PET-OMAD-S (machine-learned potential) gives Ga2Al2P3N in Cm (superlattice period 2 + 2) a bulk modulus of 81 GPa.

PBE gives zinc-blende SiGe in F-43m (superlattice period 1 + 1) a bulk modulus of 75 GPa.

PET-OMAD-S (machine-learned potential) predicts that HgPtMgSi in P63mc has a bulk modulus of 108 GPa.

r2SCAN predicts that rock-salt ScN has a bulk modulus of 213 GPa. As measured, it has a bulk modulus of 221 GPa (powder, synchrotron XRD in a diamond anvil cell to 53.9 GPa).

PBE gives diamond-cubic Ge in Fd-3m a bulk modulus of 61 GPa. Experimentally, it has a bulk modulus of 75 GPa (diamond, single crystal, adiabatic).

PET-MAD-S 1.6 (machine-learned potential) predicts that Cd2ZnMgTe4 in P-4m2 (superlattice period 1 + 1) has a bulk modulus of 39 GPa.

SevenNet-0 (machine-learned potential) gives WSiGe in P4/mmm (superlattice period 1 + 1) a bulk modulus of 174 GPa.

PET-OMAD-S (machine-learned potential) gives Pd2GeSi in Pmc21 a bulk modulus of 147 GPa.

EAM (force field) predicts that NiPtCoFe in Pmmm has a bulk modulus of 185 GPa.

MACE-MPA-0 (machine-learned potential) predicts that Fe2CuNi in P4/mmm has a bulk modulus of 173 GPa.

PET-OMat-S (machine-learned potential) gives Co2NiPtGe2Si2 in P4mm (2 + 2 superlattice) a bulk modulus of 168 GPa.

GFN1-xTB (tight binding) predicts that AlInGaP3 in Pc (2 + 2 superlattice) has a bulk modulus of 71 GPa.

SevenNet-0 (machine-learned potential) predicts that MgIrY in Imma has a bulk modulus of 87 GPa.

MEAM (force field) predicts that Ni2Co4FeMn in P3m1 (superlattice period 1 + 1) has a bulk modulus of 192 GPa.

PET-OMAD-S (machine-learned potential) predicts that Al2SbAs in P-4m2 (superlattice period 3 + 3) has a bulk modulus of 58 GPa.